Simulation summary

D022 titanium trialuminide (space group I4/mmm, No. 139), germanium incorporated on the aluminum sublattice (site 2 of 2), site fraction 1/27 by PBEsol → unit cell dimension a 3.816 Å, unit-cell parameter c 8.548 Å, doped-site bond distance d<sub>avg</sub>, averaged over the 12 nearest neighbours 2.818 Å, relative variation of the volume per atom -0.288 %
hexagonal SnSSe (space group P6<sub>3</sub>mc, No. 186) by PBE+D3(BJ) → unit cell dimension a 3.749 Å, unit-cell parameter c 11.76 Å, crystal density 5.331 g/cm³, mean nearest-neighbor separation 2.640 Å, average spacing between neighboring layers 5.880 Å
gray elemental selenium by r²SCAN+D3(BJ) (remark: doubtful) → unit cell dimension a 4.318 Å [expt.: a = 4.36, c = 4.96 Å (γ)]
hexagonal InGaO3 (space group P63/mmc) by LDA → unit cell dimension a 3.300 Å, unit-cell parameter c 11.95 Å [expt.: a = 3.31, c = 12.039 Å (database record of J. Inorg. Nucl. Chem. 30)]
trigonal Ga<sub>2</sub>InSb<sub>3</sub> (space group P3m1, No. 156) by PBEsol → unit cell dimension a 4.424 Å, unit-cell parameter c 10.84 Å
pseudocubic cadmium indium selenide by PBE → unit cell dimension a 5.900 Å, unit-cell parameter c 6.096 Å, crystal density 5.148 g/cm³, mean nearest-neighbor separation 2.650 Å, average distance between In and its 4 nearest neighbours 2.643 Å [expt.: a = 5.823 Å (298 K, a = c), density = 5.54 g/cm³ (tetragonal pseudocubic)]
ZrSnSe3Te (space group P3m1), Sb substituting for Sn, 1 in 4 by PBE+D3(BJ) → unit cell dimension a 3.830 Å, unit-cell parameter c 12.37 Å, doped-site bond distance d<sub>avg</sub>, averaged over the 6 nearest neighbours 2.780 Å, relative variation of the volume per atom 0.466 %
cubic lithium zinc antimonide by PBEsol → unit cell dimension a 6.304 Å, crystal density 5.146 g/cm³, mean nearest-neighbor separation 2.730 Å, average distance between Sb and its 8 nearest neighbours 2.730 Å [expt.: a = 6.23 Å (powder); LiZnSb (GaGeLi type, P63mc): density = 5.222 g/cm³]
tetragonal strontium zirconium trioxide by PBE → unit cell dimension a 5.811 Å, unit-cell parameter c 8.403 Å, crystal density 5.309 g/cm³, mean nearest-neighbor separation 2.209 Å, average distance between Zr and its 6 nearest neighbours 2.107 Å [expt.: a = 5.85, c = 8.295 Å (tetragonal, high-temperature form, above 900 C), density = 5.3 g/cm³ (tetragonal perovskite, 1173 K, theoretical density)]
orthorhombic HfZrTi<sub>2</sub>O<sub>8</sub> (space group Pmm2, No. 25), fluorine incorporated on the oxygen sublattice (site 4 of 8), site fraction 1/16 by PBE → unit cell dimension a 3.948 Å, unit-cell parameter b 3.966 Å, unit-cell parameter c 10.12 Å, doped-site bond distance d<sub>avg</sub>, averaged over the 3 nearest neighbours 2.247 Å, relative variation of the volume per atom 1.156 %
wurtzite magnesium monosulfide (space group P6<sub>3</sub>mc, No. 186) by PBEsol → unit cell dimension a 4.026 Å, unit-cell parameter c 6.418 Å, crystal density 2.078 g/cm³, mean nearest-neighbor separation 2.444 Å, average distance between S and its 4 nearest neighbours 2.446 Å [expt.: MgS (cubic, Fm-3m): density = 2.68 g/cm³ (298 K)]
cobalt metal, (111) thin film, ~14 Å thick by PBE → unit cell dimension a 2.488 Å, mean nearest-neighbor separation 2.453 Å, vertical distance between the top and bottom atoms 12.09 Å
monoclinic Cu<sub>3</sub>Al<sub>2</sub> (space group C2/m, No. 12) by PBEsol → unit cell dimension a 8.127 Å, unit-cell parameter b 3.630 Å, unit-cell parameter c 5.814 Å, crystal density 6.506 g/cm³, mean nearest-neighbor separation 2.530 Å, interaxial angle β in the conventional cell 133.3 deg [expt.: Cu3Al2 (δ): density = 6.25 g/cm³]
rock-salt chromium(II) telluride, manganese incorporated on the chromium sublattice, site fraction 1/16 by PBE → unit cell dimension a 5.726 Å, doped-site bond distance d<sub>avg</sub>, averaged over the 6 nearest neighbours 2.884 Å, relative variation of the volume per atom 0.141 %
orthorhombic Ag<sub>3</sub>Sn by PBE → unit cell dimension a 4.877 Å, unit-cell parameter b 6.058 Å, unit-cell parameter c 5.258 Å [expt.: a = 2.99, c = 4.81 Å (on the paper's own axes)]
tetragonal PbSi<sub>2</sub>Ge<sub>3</sub> (space group I-4m2, No. 119) by PBE → unit cell dimension a 4.117 Å, unit-cell parameter c 17.86 Å, crystal density 5.279 g/cm³, mean nearest-neighbor separation 2.501 Å, minimum interatomic distance 2.457 Å